{"formula": "HfGeAs2", "sg": "R-3m, #166", "xc": "r²SCAN+rVV10", "density [g/cm³]": 8.15, "energy above competing phases [meV/atom]": 205, "cohesive energy [eV/atom]": 4.67, "states at Fermi level [per eV per atom]": 0.15}
{"formula": "MgNi4CrO7", "sg": "C2/m, #12", "xc": "hybrid DFT (HSE06)", "calculated least direct gap [eV]": 1.93, "density [g/cm³]": 5.66, "energy above competing phases [meV/atom]": 82}
{"formula": "Hg2S2O7", "sg": "P2", "xc": "DFT (r2SCAN)", "formation energy [eV/atom]": -1.06}
{"formula": "rutile-type PdF2", "sg": "P42/mnm", "xc": "DFT (r2SCAN)", "largest atomic moment [μB]": 1.33, "magnetisation [T]": 0.00, "lead of parallel spins over the best other order [meV per magnetic atom]": -121}
{"formula": "Y2Fe8Os3Be6", "sg": "R-3m, #166", "xc": "DFT (r2SCAN)", "formation energy [eV/atom]": -0.07}
{"formula": "(110)-oriented ordered Mg0.25Zn0.75Se surface", "sg": "I-42m, #121", "xc": "DFT (r2SCAN)", "surface energy [J/m2]": 0.45}
{"formula": "Na2MgMn2P2F2", "sg": "I4/mmm, #139", "xc": "DFT (r2SCAN)", "largest atomic moment [μB]": 3.70, "magnetisation [T]": 0.00, "lead of parallel spins over the best other order [meV per magnetic atom]": -581}
{"formula": "TiGeO2", "sg": "Pmmn, #59", "xc": "r²SCAN+U", "density [g/cm³]": 4.64, "energy above competing phases [meV/atom]": 236, "states at Fermi level [per eV per atom]": 0.19}
{"formula": "Zr2Sb2O7", "sg": "Cc", "xc": "DFT (r2SCAN)", "density [g/cm³]": 5.22, "energy above competing phases [meV/atom]": 74, "cohesive energy [eV/atom]": 5.91}
{"formula": "Bi2MnSnS6", "sg": "C2/m, #12", "xc": "r²SCAN+rVV10", "net magnetic moment [μB/atom]": 0.00}
{"formula": "Li2Ru2B3", "sg": "I4/mmm, #139", "xc": "DFT (r2SCAN)", "density [g/cm³]": 4.65, "cohesive energy [eV/atom]": 4.81, "states at Fermi level [per eV per atom]": 0.23}
{"formula": "CuNb2O6", "sg": "I41/amd", "xc": "DFT (r2SCAN)", "volume [Å³/atom]": 12.7, "expt.": "CuNb2O6 (Pbcn): volume = 11.26 Å³/atom (diffraction)"}
{"formula": "Mn2AlO5(OH)", "sg": "Pmn21, #31", "xc": "DFT (r2SCAN)", "net magnetic moment [μB/atom]": 0.00}
{"formula": "MnAu6Zn", "sg": "C2/m", "xc": "DFT (r2SCAN)", "formation energy [eV/atom]": -0.17}
{"formula": "CaZrSe3", "sg": "C2/m, #12", "xc": "DFT (r2SCAN)", "formation energy [eV/atom]": -1.84}
{"formula": "Cd2NiO2(OH)2", "sg": "R-3m, #166", "xc": "hybrid DFT (HSE06)", "volume [Å³/atom]": 10.4}
{"formula": "BiIr2O7", "sg": "Imma", "xc": "r²SCAN+rVV10", "volume [Å³/atom]": 12.4}
{"formula": "PrCoIn2", "sg": "Cmmm", "xc": "DFT (r2SCAN)", "formation energy [eV/atom]": -0.32}
{"formula": "Zn3O2(TeO3)", "sg": "P21, #4", "case": "ISPIN = 1", "xc": "r²SCAN+rVV10", "density [g/cm³]": 5.28, "cohesive energy [eV/atom]": 3.82}
{"formula": "Pt4Ga7", "sg": "Fd-3m", "xc": "DFT (r2SCAN)", "density [g/cm³]": 10.33, "energy above competing phases [meV/atom]": 110, "cohesive energy [eV/atom]": 4.41, "states at Fermi level [per eV per atom]": 0.38}
{"formula": "Fe2Ga3Al5", "sg": "R-3m", "xc": "DFT (r2SCAN)", "largest atomic moment [μB]": 1.76, "magnetisation [T]": 0.25, "size of the spin polarisation at Fermi level [%]": 65, "lead of parallel spins over the best other order [meV per magnetic atom]": 226}
{"formula": "SrO2", "sg": "I4/mmm, #139", "xc": "r²SCAN+U", "calculated band gap [eV]": 3.48}
{"formula": "LaCmAu2", "sg": "Amm2, #38", "xc": "DFT (r2SCAN)", "volume [Å³/atom]": 26.4}
{"formula": "Cr5PdGa6", "sg": "Immm, #71", "case": "double counting: fixed, bands: pbesol, kelvin: 600", "xc": "PBEsol+DMFT at 600 K with a fixed double counting", "magnetic ions' share of the states at the poorer edge of the gap by DMFT, taken as 0 if there is no gap or a wide band sets it [%]": 0.00}